Simulation summary

With PET-MAD-S 1.6 (machine-learned potential), we obtain for HfTaC2 (P-6m2, No. 187) a cell volume per atom of 12 A^3/atom.
Calculations on TaNb3As2Bi2 (Cm, No. 8) with GGA-PBEsol yield a cell volume per atom of 20 A^3/atom.
With GGA-PBE, we obtain for Co5Cr2Ge5 (Cmcm, No. 63) a cell volume per atom of 13 A^3/atom.
Calculations on Sn2S3Te (R-3m, No. 166) (+2% uniaxial strain along [11-20]) with GGA-PBEsol yield a cell volume per atom of 26 A^3/atom.
With WC, we obtain for orthorhombic perovskite TiCaO3 (+0.5% uniaxial strain along [001]) a cell volume per atom of 11 A^3/atom. In experiments on unstrained TiCaO3 (Pnma), the volume is 11.17 Å³/atom (diffraction).
Calculations on TiZr3N4 (Pm-3m, No. 221) with r²SCAN yield a cell volume per atom of 12 A^3/atom.
With GGA-PBEsol, we obtain for MnTiCaSrO6 (Pmmm, No. 47) a cell volume per atom of 11 A^3/atom.
Calculations on NiPtIr2Si4 (Pm, No. 6) with PET-OMat-S (machine-learned potential) yield a cell volume per atom of 14 A^3/atom.
With GGA-PBEsol, we obtain for Zn4CdO5 (Cm, No. 8) (+1.6% biaxial strain in the (001) plane) a cell volume per atom of 13 A^3/atom.
With MACE-MPA-0 (machine-learned potential), we obtain for TiHfN2 (P3m1, No. 156) (-1% uniaxial strain along [1-100]) a cell volume per atom of 11 A^3/atom.
With GGA-PBE, we obtain for rock-salt LiBr (Fm-3m, No. 225) (at 1.5 GPa) a cell volume per atom of 20 A^3/atom. Experiment gives LiBr (Fm-3m) at ambient pressure a volume of 20.81 Å³/atom (diffraction).
With PET-OMat-S (machine-learned potential), we obtain for Ge3Si5 (Cm, No. 8) (-1.5% uniaxial strain along [100]) a cell volume per atom of 21 A^3/atom.
Calculations on Ti3C2Al (P6_3/mmc, No. 194) with PET-OMat-S (machine-learned potential) yield a cell volume per atom of 13 A^3/atom.
With PET-OMat-S (machine-learned potential), we obtain for Ga3SbAs2 (P3m1) a cell volume per atom of 26 A^3/atom.
With MACE-MPA-0 (machine-learned potential), we obtain for WVC (Pmn2_1, No. 31) (-0.8% uniaxial strain along [100]) a cell volume per atom of 12 A^3/atom.
With DFT-LDA, we obtain for Sr2NbTiO6 (P4/mmm) (+1.5% biaxial strain in the (100) plane) a cell volume per atom of 12 A^3/atom.
With DFT-LDA, we obtain for ZnSnO2 (Pm, No. 6) (at 2 GPa) a cell volume per atom of 14 A^3/atom.
Calculations on TiSrSi2 (Pmc2_1, No. 26) (at 4 GPa) with GGA-PBE yield a cell volume per atom of 21 A^3/atom.
Calculations on HgCdSeTe (P3m1, No. 156) with MACE-MPA-0 (machine-learned potential) yield a cell volume per atom of 34 A^3/atom.
Calculations on Mo3NbS8 (P-6m2, No. 187) with PBE+D3(BJ) yield a cell volume per atom of 18 A^3/atom.
With SevenNet-0+D3(BJ) (machine-learned potential), we obtain for SiO2 (P6_322, No. 182) (+1.2% biaxial strain in the (10-10) plane) a cell volume per atom of 16 A^3/atom. As measured, unstrained SiO2 (P3221) has a volume of 12.56 Å³/atom (298 K, diffraction).
Calculations on AlLuO3 (R32, No. 155) with GGA-PBEsol yield a cell volume per atom of 11 A^3/atom.
Calculations on SnRuSr2O6 (I4/m, No. 87) with GGA-PBE (remark: not the ground state) yield a cell volume per atom of 13 A^3/atom.
Calculations on ReWSe4 (P2_1/m, No. 11) with PBE+D3(BJ) yield a cell volume per atom of 20 A^3/atom.
With PET-MAD-S 1.6 (machine-learned potential), we obtain for Sn2CuAg5 (Pm, No. 6) (-0.5% uniaxial strain along [001]) a cell volume per atom of 18 A^3/atom.
With PBE+SOC, we obtain for rock-salt GeSe a cell volume per atom of 23 A^3/atom. When GeSe (Pnma) is measured, the volume is 22.57 Å³/atom (diffraction).
Calculations on Ga2In2PSbAs2 (C2, No. 5) (at 2 GPa) with GGA-PBEsol yield a cell volume per atom of 25 A^3/atom.
With GGA-PBEsol, we obtain for Ga2Te5 (I4/m, No. 87) a cell volume per atom of 30 A^3/atom.
With GFN1-xTB (tight binding), we obtain for CaF2-type NiSi2 a cell volume per atom of 15 A^3/atom. In experiments on it, the volume is 13.17 Å³/atom (diffraction).
Calculations on zinc-blende AlP (F-43m, No. 216) with r²SCAN yield a cell volume per atom of 21 A^3/atom.
With PET-OMat-S (machine-learned potential), we obtain for VTaC2 (P-6m2, No. 187) (+1% uniaxial strain along [0001]) a cell volume per atom of 10 A^3/atom.
Calculations on Li2TaNbO6 (R3) (+0.75% biaxial strain in the (0001) plane) with GGA-PBE yield a cell volume per atom of 11 A^3/atom.